DFT results

| crystal | space group | system | method | remark | cell volume per atom [Å^3/atom] | experimental value |
|---|---|---|---|---|---|---|
| InNb$_2$TiMg$_2$ | Cm | SL with (m, n) = (2, 2) | PET-OMat-S (machine-learned potential) | - | 20 | - |
| Pb$_2$Tl$_2$KCs | P4mm | - | r2SCAN | - | 40 | - |
| TiBr$_2$I$_2$ | Cmmm | - | PET-OMat-S+D3(BJ) (machine-learned potential) | - | 31 | - |
| Lu2SbAs | R-3m, rhombohedral | - | HSE06 | - | 26 | - |
| Co$_2$TiTa | Pmmm | SL with (m, n) = (3, 3) | PBEsol | doubtful | 13 | - |
| Sn$_2$Cr$_3$V$_3$ | R-3 | SL with (m, n) = (2, 2) | r2SCAN+rVV10 | - | 14 | - |
| ZnAlAu | P4/nmm | SL with (m, n) = (1, 1) | PBEsol | - | 18 | - |
| Ga$_2$Co$_2$Sr | Fddd | - | r2SCAN | - | 18 | - |
| tantalum disilicide (TaSi$_2$) | Fddd | - | r2SCAN | - | 15 | TaSi2 (P6422): volume 14.47 Å³/atom (diffraction) |
| Ti$_2$ON | P-62m | SL with (m, n) = (1, 1) | PBEsol | - | 10 | - |
| CsRbMgCdSb2 | Pmm2 | 1 + 1 superlattice | HSE06 | - | 36 | - |
| Ir4In3Pb3 | P2/c | 2 + 2 superlattice | PBEsol | - | 20 | - |
| SrS3 | Aea2 | - | PBEsol | - | 24 | - |
| Sc4Ag2MgCu | Amm2 | 1 + 1 superlattice | MACE-MPA-0 (machine-learned potential) | - | 20 | - |
| Pd2Pb2SeS | P21 | 4 + 4 superlattice | MACE-MPA-0 (machine-learned potential) | - | 22 | - |
| ZnCrHf$_2$ | P4/mmm | - | PBEsol | - | 17 | - |